| Formula | Space group | System | expt. | Theory | Remark | Computed energy band gap [eV] |
|---|---|---|---|---|---|---|
| α-trisilicon tetranitride | P31c | -1.5% biaxial strain parallel to (11-20) | unstrained Si3N4 (P31c): optical gap = 5.6 eV (powder, diffuse reflectance edge) | r2SCAN+D3(BJ) | - | 5.1 |
| HfTiO4 | P-4m2 | on the lattice of HfSnO4 | HfTiO4 (orthorhombic, Pbcn): optical gap = 3.42 eV (film, as deposited, indirect allowed transition, XPS Hf:Ti 0.48:0.52, optical absorption) | B3LYP | - | 3.9 |
| Sn2GeTe3 | P-3m1 | - | - | PBEsol | - | 0.0 |
| LaAgOS (lanthanum silver oxysulfide) | P3m1 | +1.2% strain applied along the [1-100] axis | - | PBEsol | doubtful: the gap is so narrow that the bands may be crossed or inverted | 0.0 |
| ZrSnGeSi3N8 | R3m | -1.2% uniaxial strain along [0001] | - | PBE0@PBE | - | 3.0 |
| C (carbon) | Fd-3m | - | band gap = 5.47 eV (diamond) | HSE06@PBE | - | 5.3 |
| Al$_{4}$As$_{3}$Sb | Cm | - | - | PBE | - | 0.9 |
| Hf$_{2}$GeSiO$_{8}$ | I-4 | - | - | LDA | - | 4.4 |
| Li$_{8}$SiGeO$_{8}$ | Amm2 | - | - | PBEsol0 | - | 7.0 |
| SnSiO$_{4}$ | Cmmm | - | - | PBE | - | 2.2 |
| L12 CuNi$_{3}$ | - | - | - | LDA (VWN) | - | 0.0 |
| Cs2SnICl5 | I4mm | - | - | PBE | - | 1.7 |